compound & symmetry & case & functional & result & measured \\
\hline
β-Sn & - & under uniaxial strain of +0.5% in the [100] direction & SevenNet-l3i5 (machine-learned potential) & E(ε) − E(0) 0.109 meV atom⁻¹; uniaxial stress σ (positive in tension) 0.245 GPa & - \\
Lu$_{2}$Y$_{2}$GaN$_{5}$ & R$\bar{3}$m, no. 166 & - & SevenNet-l3i5 (machine-learned potential) & G$_{VRH}$ 86.38 GPa; polycrystalline Young's modulus (Hill) 223.7 GPa; c$_{11}$ 304.2 GPa; c$_{12}$ 136.9 GPa; c$_{13}$ 105.9 GPa; c$_{33}$ 333.0 GPa & - \\
Nb$_{2}$VCN$_{2}$ & Cm, no. 8 & - & PBEsol & average DOS within approximately ±0.2 eV of the Fermi level 0.508 states/eV per atom; G$_{VRH}$ 190.2 GPa; polycrystalline Young's modulus (Hill) 476.3 GPa; Drude plasma energy ħω_p averaged over directions 3.328 eV; product of resistivity and electron mean free path, averaged over directions 14.08 10⁻¹⁶ Ω m²; Poisson's ratio (Voigt–Reuss–Hill average) 0.252 & - \\
RbGeH$_{3}$ & P2$_{1}$/m, no. 11 & - & LDA & incompressibility 16 GPa & - \\
TaNb$_{6}$Pd & Pm$\bar{3}$, no. 200 & - & PBEsol & incompressibility 193 GPa & - \\
Li$_{3}$Cl$_{2}$At & Imm2, no. 44 & +2.4% isotropic strain within the (001) plane & r2SCAN & E(ε) − E(0) 1.151 meV atom⁻¹; mean in-plane normal stress in the tension-positive convention 0.281 GPa & - \\
AgAlGeSe$_{4}$ & I$\bar{4}$, no. 82 & - & r2SCAN & formation energy from the elements -0.56 eV/atom & - \\
PdTe$_{2}$ & P$\bar{3}$m1, no. 164 & - & LDA & average volume per atom 23.4 Å^3/atom & volume = 23.90 Å³/atom (113 K, diffraction) \\